{"formula": "cubic antiperovskite Ca₃SbN", "xc": "r²SCAN", "cell volume per atom [Å³ per atom]": 22.8, "measured": "volume 22.87 Å³/atom (diffraction)"}
{"formula": "Pb2Sb2O7", "sg": "Ima2", "xc": "HSE06", "cell volume per atom [Å³ per atom]": 14.1, "measured": "volume 13.93 Å³/atom (diffraction)"}
{"formula": "FeCo₂B(110) surface", "sg": "Pnma", "xc": "RPBE", "E_ads(H) from RPBE [eV]": -0.57, "E_ads(S) from RPBE [eV]": -1.84, "RPBE adsorption energy difference E_ads(H) − E_ads(S) [eV]": 1.27}
{"formula": "Zr₇Ta₉C₁₆", "sg": "P1̄", "xc": "r²SCAN", "cell volume per atom [Å³ per atom]": 11.9}
{"formula": "InAsS", "sg": "P21/m", "xc": "r²SCAN+rVV10", "elongation of the Wulff polyhedron": 1.59, "Wulff shape flatness": 1.16, "weighted surface energy of the Wulff shape [J/m^2]": 0.55, "formation energy of a 5-nanometer particle [eV atom⁻¹]": -0.362, "Wadell sphericity of the Wulff polyhedron": 0.90}
{"formula": "MgCdO2", "sg": "R-3m", "case": "interstitial Be", "xc": "r²SCAN", "remark": "may include the filling of a band", "Be binding energy (one added atom) [eV]": -1.44}
{"formula": "PrZnSbO", "sg": "P4/nmm", "xc": "HSE06", "cell volume per atom [Å³ per atom]": 21.2}
{"formula": "Er₄AlS₂", "sg": "Cmcm", "case": "neutral sulfur vacancy defect (Vac_S)", "xc": "r²SCAN", "remark": "4f moments left out", "M_tot(with vacancy) − M_tot(pristine) [μ_B]": 0.00}
{"formula": "Mg₈Ge₈As₁₂P₃N", "sg": "C2", "xc": "r²SCANh", "ΔHf [eV atom⁻¹]": -0.36}
{"formula": "Ca₃Ag₂Sn", "sg": "P3̄m1", "xc": "r²SCAN", "mass density [g cm⁻³]": 4.84, "energy relative to competing phases [meV/atom]": 38, "cohesive energy per atom [eV atom⁻¹]": 3.03, "D(EF) [per eV per atom]": 0.30}
{"formula": "Ba4Ge2O", "sg": "P21/m", "xc": "r²SCAN", "ΔHf [eV atom⁻¹]": -1.18}
{"formula": "TiNb₂C₃", "sg": "C2/m", "case": "dilute Ge dopant", "xc": "r²SCAN", "ΔH_sol(Ge on C site) [eV]": 3.54, "C-site substitutional solution enthalpy of Ge at solute saturation [eV]": 3.54, "ΔV per Ge-for-C substitution [Å^3]": 12.5}
{"formula": "Hf2Be2Ga", "sg": "P4/mbm", "case": "(100) surface", "xc": "r²SCAN", "surface energy per unit area [J/m^2]": 2.34}
{"formula": "TaBe3", "sg": "R-3m", "xc": "r²SCAN", "compression modulus [GPa]": 170}
{"formula": "LiIr", "sg": "P-6m2", "case": "(0001) surface", "xc": "r²SCAN", "surface energy per unit area [J/m^2]": 1.43}
{"formula": "ScWB₃", "sg": "Cmcm", "xc": "r²SCAN", "compression modulus [GPa]": 263}
{"formula": "CaBi₂O₆", "sg": "P3̄1m", "xc": "HSE06", "computed direct gap Eg^dir [eV]": 2.83}
{"formula": "AgGa2AsSe2", "sg": "Cc", "xc": "HSE06", "computed E_gap [eV]": 1.07}
{"formula": "Ce₃AlN", "sg": "Pm3̄m", "xc": "PBEsol", "cell volume per atom [Å³ per atom]": 22.0}
{"formula": "RuIr2", "sg": "Immm", "xc": "r²SCAN", "degree of current spin polarization (negative when minority-spin dominated) [%]": 0.00, "smallest principal plasma frequency [eV]": 8.89, "largest principal plasma frequency [eV]": 9.72, "ρλ product [10⁻¹⁶ Ω m²]": 4.5, "resistivity × electron MFP, best axis [10⁻¹⁶ Ω m²]": 4.1, "ρλ figure of merit along the least favorable axis [10⁻¹⁶ Ω m²]": 4.8}
{"formula": "V₂Mn₃Al", "sg": "Cmmm", "xc": "r²SCAN", "maximum local moment m_max [μ_B]": 3.12, "magnetization [T]": 0.57, "spin polarization ratio at the Fermi energy (absolute value) [%]": 73}
{"formula": "monoclinic As₂Se₃(010) surface", "xc": "r²SCAN", "remark": "on (010), next to As and Se", "H₂ dissociation barrier starting from the gas-phase molecule at the r2SCAN level [eV]": 1.734, "DFT-r2SCAN transition-state energy for bond cleavage in H₂ [eV]": 1.73, "E_ads(dissociated H₂, adjacent fragments, r2SCAN) [eV]": 1.10}
{"formula": "In2IrO6", "sg": "P321", "xc": "r²SCAN", "computed E_gap [eV]": 0.63}
{"formula": "SrTe₃O₈", "sg": "P4₂/m", "xc": "HSE06+D3", "net spin moment [μ_B/atom]": 0.00}